[revM06] CClN in I4mm, tetragonal: calculated band gap = 8.6 eV
[HISS] Ba3BiAs4 in Immm, +1.5% uniaxial strain along [001]: volume = 34 Å³/atom
[N12] TaMo3Ru10Co2 in I4/mmm, at 2.5 GPa: density of states within about 0.4 eV of the Fermi level = 1.011 states/eV per atom
[HSE06+D3] C28H12F4N4O2S2 in P-1, triclinic, at p = 3 GPa (remark: doubtful): hole mass (harmonic mean over directions) = 1.184 m_e
[LC-ωPBE] strontium orthostannate in P4_2/ncm, tetragonal: calculated band gap = 10.1 eV; vs experiment: Sr2SnO4 (Cmce): optical gap = 4.6 eV (roughly, at an unstated temperature, by optical absorption)
[r2SCAN meta-GGA] CaLa2O6Ti in R-3, rhombohedral: energy of formation = -3.6 eV/atom
[HSE06+D3] gallium(II) sulfide in R-3m, rhombohedral: mean electron mass = 0.52 m_e
[optB86b-vdW] C16H22Br6F2As2Sn in P-1 (remark: doubtful: it includes the strain energy of another functional's geometry): energy of formation = -0.2 eV/atom
[AM05] CdPd2 in P6_3/mmc, hexagonal: density of states within about 0.2 eV of the Fermi level = 0.346 states/eV per atom
[GGA-PBEsol] Mo8Ni in I4/mmm, on the lattice of V8Ni: density of states within about 0.2 eV of the Fermi level = 0.952 states/eV per atom
[DFT-LDA] MAX-phase CGaTa2, (0001) biaxial strain, ε = -1%: density of states within about 0.2 eV of the Fermi level = 0.378 states/eV per atom
[r2SCAN meta-GGA] MgHg2ZnTe4 in P-4m2, on the lattice of CdHg2ZnTe4: calculated band gap = 0.7 eV
[TASK] Ag2Au2Ga in P4/mbm, tetragonal, uniaxially strained by -3% along [110]: density of states within about 0.2 eV of the Fermi level = 0.276 states/eV per atom
[optPBE-vdW] CrNi2Te4 in C2/m, monoclinic: net moment = 0.3 μB/atom
[PET-OMat-S+D3(BJ) (machine-learned potential)] C8H10 in P2_1/c, monoclinic: volume = 9 Å³/atom; vs experiment: volume = 9.18 Å³/atom (160 K, diffraction)
[PET-MAD-S 1.6 (machine-learned potential)] W4S6TeSe in Pm (remark: doubtful: it includes the strain energy of another functional's geometry): energy of formation = -0.8 eV/atom